DFT results

Crystal, Method, Lattice constant a [Å], experimental value
L12-ordered Fe₃Pt, r2SCAN0, 3.769, a = 3.727 Å